DFT results

N12 gives barium metavanadate in Pbam, no. 55 a formation energy of -2.45 eV/atom. As measured, BaV2O6 (C222) has a formation enthalpy of -2280 kJ/mol, or -2.63 eV/atom (298 K, thermochemical tables).